Computed values

Crystal; Symmetry; Case; Functional; Remark; Result; expt.
Ge₂AlTaO₆; P4/mmm; fixed Sn₂AlTaO₆ cell; PBEsol; -; "mean distance to the nearest neighbour 2.043 Å; mean distance from the Ge site to its 4 nearest neighbours 2.491 Å"; -
Pb₂ZrSnO₆; Amm2; -; MACE-MPA-0 (machine-learned potential); -; volume 14.7 Å³/atom; -
PbCdSnTe4; R3m; -; LAK; -; density of states within about 0.2 eV of the Fermi level 0.480 states/eV per atom; -
TiPtSi; F4̄3m; -; optB88-vdW; -; volume 17.1 Å³/atom; -
Ga₅BP₆; Cm; -; PBEsol; -; formation energy -0.34 eV/atom; -
Bi₄P₂Te₅Se; P3m1; (101̄0) in-plane biaxial strain of +2%, no out-of-plane cell relaxation; PBEsol; -; "mean distance to the nearest neighbour 2.929 Å; shortest distance from P to its first shell of neighbours 2.772 Å; longest distance from P to its first shell of neighbours 2.919 Å"; -
Li2O; Fm-3m; -; HSE06; -; theoretical band gap 6.64 eV; band gap = 8.0 eV (single crystal)
ZrGeO₄; I4̄m2; -; r2SCAN+rVV10; -; mean electron effective mass 0.58 m_e; -
MgGeO₃; C2/m; under biaxial strain of +3% in the (001) plane; PBEsol; -; volume 10.5 Å³/atom; unstrained MgGeO3 (C2/c): volume = 10.88 Å³/atom (293 K, diffraction)
Ag2ZnHgAs2S6; P1; on the lattice of Ag2CdHgAs2S6; PBEsol; -; theoretical smallest direct gap 1.476 eV; -
Ba3ZrHf2O9; P4/mmm; -; SevenNet-0 (machine-learned potential); -; lowest optical phonon at the zone centre (negative if imaginary) 63.82 cm⁻¹; -
NaAgHgTe₂; P4̄m2; -; AM05; -; bulk modulus 39 GPa; -
In₂AlGaO₆; R3; -; MACE-MPA-0 (machine-learned potential); -; "elastic constant C44 72.90 GPa; Poisson's ratio (Hill average) 0.291; longitudinal speed of sound in a polycrystal 6.582 km/s; transverse speed of sound in a polycrystal 3.571 km/s; elastic Debye temperature 533.4 K"; -
TiBiRu₂O₆; R3; -; vdW-DF-C09; -; net magnetic moment 0.10 μB/atom; -
Li2MnO2; P-3m1; +1.5% uniaxial strain along [0001], other dimensions held; PBE+U; -; largest spin moment on one atom 4.540 μB; -
Cs; P6₃/mmc; -; PBE+D4; doubtful; energy relative to the bcc structure -8.12 meV/atom; -